Simulation summary

Calculations on orthorhombic Bi2EuMg (space group Fmmm) with WC yield an electronic density of states near the Fermi level (within about 0.4 eV) of 1.716 states/eV per atom, a spin polarization near the Fermi level of 90.04 % and a largest atomic spin magnetic moment of 6.736 μ_B. Calculations on stannite CuZn2InS4 (space group I-42m) with DFT-r2SCAN yield a mean atomic volume of 20.3 A^3/atom. With DFT-PBEsol, we obtain for tetragonal Al4Ba2MgZn3 (space group P-4m2) an electronic density of states near the Fermi level (within about 0.4 eV) of 0.536 states/eV per atom. Calculations on the (110) surface of Ba4CaAg (space group P4/mmm) (5.8 Å film) with PET-OMAD-S (machine-learned potential) yield a surface energy σ of 0.27 J m⁻². With DFT-r2SCAN, we obtain for the (0001) surface of Mg4PdAu2 (space group R-3m) (7.3 Å film) an average distance from each atom to its closest neighbor of 2.740 angstrom, a height difference between the highest and lowest nuclei in the film of 5.444 angstrom and a closest atom–atom distance of 2.722 angstrom. Calculations on tungsten incorporated on the titanium sublattice in ilmenite-type magnesium titanate (site fraction 1/8) with DFT-r2SCAN yield a length of lattice vector a of 5.065 angstrom, a unit-cell parameter c of 13.93 angstrom, a mean distance between the dopant and its 6 nearest neighbours of 2.009 angstrom and a relative change in volume per atom of 0.790 %. With DFT-r2SCAN, we obtain for a (110)-oriented surface of pyrite-type platinum dioxide (d_slab = 10.4 Å) an average distance from each atom to its closest neighbor of 1.974 angstrom, a height difference between the highest and lowest nuclei in the film of 10.05 angstrom and a closest atom–atom distance of 1.855 angstrom. With DFT-PBEsol, we obtain for oxygen incorporated on the fluorine sublattice (site 1 of 2) in trirutile-type lithium hexafluorotitanate (dopant: O, 4.17%) (remark: doubtful) a theoretical maximum bandgap in the neighbourhood of the Fermi energy of 2.696 eV. Calculations on the (110) surface of Ti4MnRh3 (space group P4/mmm) (6.3 Å film) with DFT-PBEsol yield an E_vac − EF of 4.42 eV. Calculations on N substituting for O (site 2 of 2) in CaSn2O3 (space group Pnma) (8.33% N) with HSE06+D3(BJ) yield a theoretical maximum bandgap in the neighbourhood of the Fermi energy of 0.951 eV, a theoretical energy of the lowest unoccupied state relative to the highest occupied state of 0.750 eV, a net spin magnetization integrated over the cell of 1 μ_B and a largest atomic spin magnetic moment of 0.464 μ_B. With DFT-PBEsol, we obtain for the (010) surface of Ca6AgGa5 (space group Cmmm) (7.7 Å film) an average distance from each atom to its closest neighbor of 3.093 angstrom, a height difference between the highest and lowest nuclei in the film of 5.295 angstrom and a closest atom–atom distance of 3.048 angstrom. With DFT-r2SCAN, we obtain for bromine incorporated on the selenium sublattice in orthorhombic Cd4SSeTe2 (space group Amm2) (site fraction 1/4) a length of lattice vector a of 4.494 angstrom, a unit-cell edge length b of 8.982 angstrom, a unit-cell parameter c of 12.51 angstrom, a mean distance between the dopant and its 4 nearest neighbours of 2.948 angstrom and a relative change in volume per atom of 1.929 %. Calculations on cadmium incorporated on the iron sublattice in cubic strontium iron niobate (Sr2FeNbO6) (space group Fm-3m) (site fraction 1/4) with DFT-PBEsol yield an electronic density of states near the Fermi level (within about 0.4 eV) of 0.181 states/eV per atom, a spin polarization near the Fermi level of 27.82 %, a net spin magnetization integrated over the cell of 13.78 μ_B and a largest atomic spin magnetic moment of 3.522 μ_B. Calculations on the neutral gallium vacancy (4-fold site) in tetragonal Cu4Ga3SnSr2 (space group P-4m2) (supercell size: 30 atoms) with DFT-r2SCAN yield an electronic density of states near the Fermi level (within about 0.4 eV) of 0.440 states/eV per atom. With DFT-PBEsol, we obtain for a (100)-oriented surface of orthorhombic C4CrMo3 (space group Imm2) (d_slab = 4.3 Å) a theoretical band-gap energy of 0.00 eV. With HSE12, we obtain for a (100)-cut slab of H4NiRb2 (~9 Å thick, indexed on the ordered crystal's axes, outermost H replaced by F) an E_vac − E_CBM of 1.67 eV. Calculations on Si substituting for Sn (11-fold site) in Sc2Rh3Sn2 (space group R3m) (1 in 8) with r²SCAN+SOC yield an electronic density of states near the Fermi level (within about 0.4 eV) of 0.403 states/eV per atom. Calculations on a sheet of AlSCl (space group P3m1) (3 layers) with rev-vdW-DF2 yield a cleavage energy Ecl of 0.37 J m⁻². Calculations on monoclinic strontium triarsenide (SrAs3) (space group C2/m) with DFT-PBEsol yield an electronic density of states near the Fermi level (within about 0.4 eV) of 0.163 states/eV per atom. Calculations on a neutral Cd vacancy (site 4 of 6) in Cd6S4SeTe (space group P3m1) (36-atom cell) with DFT-r2SCAN (remark: doubtful) yield a net spin magnetization integrated over the cell of 0.241 μ_B and a largest atomic spin magnetic moment of 0.142 μ_B. Measurements on Cd0.75Zn0.25O (alloy, Fm-3m) find an optical gap of 2.8 eV. With r²SCANh, we obtain for orthorhombic ordered Cd0.75Zn0.25O (space group Pmn21) a theoretical maximum bandgap in the neighbourhood of the Fermi energy of 1.037 eV and a theoretical energy of the lowest unoccupied state relative to the highest occupied state of 1.037 eV. Measurements on SiO2 (phase not stated) find a density of 2.65 g/cm³ (crystalline). Calculations on orthorhombic silica (SiO2) (space group Ibam) with DFT-r2SCAN yield a length of lattice vector a of 4.838 angstrom, a unit-cell edge length b of 10.76 angstrom, a unit-cell parameter c of 8.932 angstrom, a mass per unit volume of 2.575 g/cm³, an average distance from each atom to its closest neighbor of 1.609 angstrom and an average nearest-neighbor distance around Si (CN = 4) of 1.612 angstrom. Calculations on a neutral N interstitial in Ti5Ru4Cu (space group P4/m) (30-atom cell) with HSEsol yield an electronic density of states near the Fermi level (within about 0.4 eV) of 0.385 states/eV per atom. Calculations on a nanosheet of trigonal PtSe6Sn2 (space group P-31m) (1L nanosheet) with HSEsol yield an ionisation energy of 6.60 eV.